Simulation summary

formula, symmetry, case, functional, cell volume per atom [Å^3/atom], experiment
Ge2 Li4 N6 Sr3, "C2/m, #12", -, DFT-PBEsol, 12.7, volume 12.94 Å³/atom (diffraction)
gamma′-TaCo₃, -, +1.5% biaxial strain parallel to (001), rev-vdW-DF2, 11.9, unstrained TaCo3 (Pm-3m): volume 12.36 Å³/atom (diffraction)
C2 Li1 Lu1 O6, "R-3, #148", +0.8% strain applied along the [0001] axis, r2SCAN+D4, 10.4, -
thallium gallium sulfide TlGaS₂, "I4/mcm, #140", -, DFT-PBEsol, 24.2, -
cubic perovskite CsYbCl₃, -, -, DFT-r2SCAN, 31.7, -
Cu2InAlS2Se2, P1, -, rev-vdW-DF2, 21.8, -
As1 B1 In1 N1, "R3m, #160", -, MACE-MPA-0 (machine-learned potential), 15.4, -
Br1 Ga1 O4 Sb2, "P4/mmm, #123", -, r2SCAN+D4, 14.7, -
Cd3 S2 Te1, "I-4m2, #119", -, DFT-PBEsol, 27.7, -
TaNi₂Al₃ intermetallic, "P4/mmm, #123", -, SevenNet-0 (machine-learned potential), 13.6, -
LaPtSn intermetallic, "P-6m2, #187", -1.2% biaxial strain parallel to (11-20), DFT-PBEsol, 23.8, unstrained LaPtSn (Pnma): volume 23.63 Å³/atom (diffraction)
InTi₃Ag₂ intermetallic, "P4/mmm, #123", -, DFT-r2SCAN, 17.8, -